Computed values

crystal & symmetry & case & functional & result & experiment \\
\hline
Mn2TlIn3O8 & R3m & - & PBE+U & maximum atom-resolved spin moment 4.600 Bohr magnetons & - \\
tetragonal SrCa3Mn2O8 & P4mm & - & DFT-r2SCAN & maximum atom-resolved spin moment 2.740 Bohr magnetons & - \\
monoclinic CoNiF4 & P2_1/c & [010] axis strained uniaxially by -2.25% & DFT-PBEsol & maximum atom-resolved spin moment 2.603 Bohr magnetons; strain energy per atom 0.945 meV per atom; uniaxial stress (tension positive) -0.996 GPa & - \\
Co2SSe & C222 & on the lattice of Fe2SSe & DFT-r2SCAN & maximum atom-resolved spin moment 2.193 Bohr magnetons & - \\
K2CuCl4 & P4/mmm & on the lattice of K2PdCl4 & DFT-PBEsol & maximum atom-resolved spin moment 0.466 Bohr magnetons & - \\
tetragonal Mn4TiSnO8 & I-4m2 & - & DFT-r2SCAN & maximum atom-resolved spin moment 4.490 Bohr magnetons & - \\
cubic Co3O4 & - & P = 1.5 GPa & DFT-PBEsol & maximum atom-resolved spin moment 2.174 Bohr magnetons & Co3O4 (spinel, Fd-3m) at ambient pressure: ordered moment 3.26 μB (powder, for Co, 4.2 K, neutron diffraction) \\
orthorhombic V2HfMoO8 & Cmmm & - & DFT-HSE06 & maximum atom-resolved spin moment 1.515 Bohr magnetons & - \\
monoclinic Mn5SbO12 & C2/m & - & LDA+U & maximum atom-resolved spin moment 3.428 Bohr magnetons & - \\
Cs2K4Mn2O5 & P42/mnm & - & DFT-r2SCAN & maximum atom-resolved spin moment 4.220 Bohr magnetons & - \\
trigonal MnZnOS & P3m1 & [0001] axis strained uniaxially by -0.75% & DFT-PBE & maximum atom-resolved spin moment 4.423 Bohr magnetons; strain energy per atom 0.332 meV per atom; uniaxial stress (tension positive) -0.779 GPa & - \\
cubic Rb3GdF6 & Fm-3m & - & PBE+U & maximum atom-resolved spin moment 6.830 Bohr magnetons & - \\